Computed values

| Formula | Space group | System | experiment | Functional | Remark | Result |
|---|---|---|---|---|---|---|
| YGaN2 | P3m1 | - | - | LDA | - | lowest zone-centre optic mode frequency (negative when imaginary) 120.0 cm-1 |
| ditantalum silicide | I4/mcm, tetragonal | at 12 GPa | - | r2SCAN | - | ρ × λ parallel to the c axis 15.13 10⁻¹⁶ Ω m² |
| hR3-calcium disilicide | - | -2.4% uniaxial strain along [1-100] | - | PBE | - | density of states within about 0.2 eV of the Fermi energy 0.226 states/eV per atom; mean Fermi velocity ⟨vF⟩ 4.110 10⁵ m/s; isotropically averaged Drude plasma energy 2.484 eV; orientationally averaged ρλ figure of merit 41.04 10⁻¹⁶ Ω m² |
| half-Heusler lithium zinc arsenide | F-43m, cubic | - | - | r2SCAN | - | atomic volume 17.2 A^3/atom |
| Nowotny–Juza lithium zinc phosphide | - | at 12 GPa | - | PBEsol | - | lowest zone-centre optic mode frequency (negative when imaginary) 290.6 cm-1; lattice thermal conductivity (κxx + κyy + κzz)/3 at 300 K 30.28 W m-1 K-1; κl,avg (300 K, no isotope scattering) 31.81 W m-1 K-1 |
| hexagonal close-packed lutecium | - | - | resistivity 34 μΩ cm (single crystal, along c, at standard temperature), electron–phonon coupling constant 0.31 | PBEsol | - | lowest zone-centre optic mode frequency (negative when imaginary) 73.18 cm-1; c-axis electron-phonon resistivity at 300 K 24.41 μΩ-cm; dimensionless electron–phonon coupling λel-ph 0.570; electron MFP at 300 K 2.696 nm |
| Al2BP3 | I-4m2, tetragonal | +0.5% uniaxial strain along [100] | - | PBEsol | - | lowest zone-centre optic mode frequency (negative when imaginary) 118.4 cm-1; lattice thermal conductivity (κxx + κyy + κzz)/3 at 300 K 43.35 W m-1 K-1; phonon thermal conductivity κph in the plane normal to c at 300 K 48.29 W m-1 K-1; κl,avg (300 K, no isotope scattering) 43.69 W m-1 K-1 |
| Cd2MgTe3 | I-4m2, tetragonal | - | - | PBE+D3 | - | atomic volume 34.9 A^3/atom |
| Al2CuIr | P-6m2, hexagonal | on the lattice of AgCuAl2 | - | PBEsol | without LO-TO splitting | highest-frequency Γ mode without LO–TO splitting 297 cm-1 |
| alpha-hexaboron monoxide | - | - | - | PET-OMAD-S (machine-learned potential) | - | lattice thermal conductivity (κxx + κyy + κzz)/3 at 300 K 190.2 W m-1 K-1; phonon thermal conductivity κph in the plane normal to c at 300 K 200.7 W m-1 K-1; c-axis phonon thermal conductivity κph at T = 300 K 169.2 W m-1 K-1; κl,avg (300 K, no isotope scattering) 219.9 W m-1 K-1 |
| IrRuTiW | P4mm, tetragonal | - | - | PBE | doubtful: it includes the strain energy of another functional's geometry | E_f -0.19 eV per atom |
| w-aluminium nitride | - | +3% uniaxial strain along [11-20] | - | MEAM (force field) | - | strain-induced change in total energy 3.193 meV atom⁻¹; tension-positive uniaxial stress 2.713 GPa |
| Al2GaNP2 | P3m1, trigonal | - | - | PET-OMat-S+D3(BJ) (machine-learned potential) | without LO-TO splitting | highest-frequency Γ mode without LO–TO splitting 574 cm-1 |
| zinc-blende BeSe | F-43m | - | - | PET-OMAD-S (machine-learned potential) | - | atomic volume 16.9 A^3/atom |
| Ir3Nb | Pm-3m, cubic | - | volume 14.75 Å³/atom (diffraction) | LDA | - | atomic volume 14.6 A^3/atom |
| BrLiO3 | R3m, rhombohedral | - | - | PBE+D3(BJ) | - | average electron effective mass 0.87 m_0 |